With r2SCAN meta-GGA, we obtain for Sc₄ZrN₄ (I4/m, tetragonal) a shear modulus of 125 GPa and an elastic modulus of 303 GPa.

With r2SCAN meta-GGA, we obtain for calcium sulfate (I4₁/a, tetragonal) a crystal density of 3.31 g/cm3 and an atomization energy per atom of 5.07 eV per atom. Measurements on CaSO4 (Cmcm) find a cohesive energy of 2887.8 kJ/mol (298 K, standard enthalpy of atomisation). Measurements on CaSO4 (anhydrite, Cmcm) find a density of 2.9 g/cm³.

Calculations on SrPd₂Sn (P6₃/mmc, hexagonal) with r2SCAN meta-GGA yield a calculated bandgap energy of 0.00 eV.

With r2SCAN+rVV10, we obtain for Ra₃Ge₂Si₂Se (Ima2, orthorhombic) a volume of 33.0 Å³/atom.

With PBEsol, with faces that a learned potential relaxed and DFT didn't, we obtain for BaCu2CdO4 (I-42m) (face: (0 0 1)) an energy of formation of a 5 nm nanocrystal based on surface slabs optimised with an ML potential instead of DFT of -1.109 eV per atom.

With HSE06 hybrid DFT, we obtain for La₄Pt₂ThTe₈ (I-4, tetragonal) a calculated bandgap energy of 1.07 eV.

Calculations on GeSi2 (Imma) with HSE06 hybrid DFT yield a calculated Eg^dir of 1.07 eV and a calculated band gap including spin-orbit coupling of 0.98 eV.

Calculations on Ru₂HfSi (Fm-3m, cubic) with r2SCAN meta-GGA yield a crystal density of 11.69 g/cm3, a decomposition energy ΔEd (compound minus competing phases) of -82 meV atom⁻¹ and an atomization energy per atom of 6.75 eV per atom.

With r2SCAN meta-GGA, we obtain for the (100) face of NiPd₃Si₄ (C2/m, monoclinic) (spin polarisation off) a γ_surf of 1.09 J/m².

With r2SCAN+rVV10, we obtain for magnesium selenide (Pa-3, cubic) a bulk elastic modulus of 51 GPa. In experiments on MgSe (Fm-3m), the bulk modulus is 62.8 GPa (powder, energy-dispersive X-ray diffraction under pressure).

Calculations on NaSr₆Ni₈Ir₂Zn₃Si₂ (P2₁/m, monoclinic) with r2SCAN+rVV10 yield a volume of 21.7 Å³/atom.

With r2SCAN meta-GGA, we obtain for the (001) face of Ca₉Y₂O₁₂ (Cmcm, orthorhombic) a γ_surf of 1.03 J/m².

Calculations on the (211) face of LaDy₅Al₆O₁₈ (Pmc2₁, orthorhombic) with r2SCAN meta-GGA yield a γ_surf of 1.89 J/m².

Calculations on GdY₂Sc₂ZrO₁₂ (Cm, monoclinic) with HSE06 hybrid DFT yield a calculated bandgap energy of 5.12 eV.

With r2SCAN meta-GGA, we obtain for CoNiPt2 (P4/mmm) a magnetization M of 0.93 μB/atom.

With r2SCAN meta-GGA, we obtain for Nb4O9(O2) (C2) a calculated bandgap energy of 2.27 eV.

With r2SCAN+rVV10, we obtain for the (103) face of cadmium silicon phosphide chalcopyrite a γ_surf of 1.08 J/m².

With r2SCAN+rVV10, we obtain for the (103) face of Pb₂InTe₂Br (Immm, orthorhombic) a γ_surf of 0.32 J/m².

With r2SCAN+U, we obtain for Mg₃W₂O₁₀ (P-1, triclinic) a crystal density of 5.89 g/cm3, a decomposition energy ΔEd (compound minus competing phases) of 74 meV atom⁻¹ and an electronic density of states at the Fermi level N(EF) of 0.13 per eV per atom.

With HSE06 hybrid DFT, we obtain for SnO(SO₄) (P4₁22, tetragonal) a calculated bandgap energy of 4.02 eV.

Calculations on A15 Mo3Ga (Pm-3n) with r2SCAN meta-GGA yield a ΔEf of -0.19 eV per atom. In the lab, Mo3Ga (Pm-3n) shows a formation enthalpy of -66.4 kJ/mol, or -0.172 eV/atom (powder, high-temperature direct synthesis calorimetry).

With r2SCAN meta-GGA, we obtain for the neutral N vacancy (VN) in Hf₁₃Mo₃N₁₆ (Cmmm, orthorhombic) a vacancy-induced change in total magnetic moment of 0.00 Bohr magnetons.

Calculations on Pb₂BeSi₂O₇ (C2/c, monoclinic) with r2SCAN meta-GGA yield a volume of 12.8 Å³/atom.

With r2SCAN meta-GGA, we obtain for Ta₂N₃ (P-4m2, tetragonal) a volume of 10.2 Å³/atom.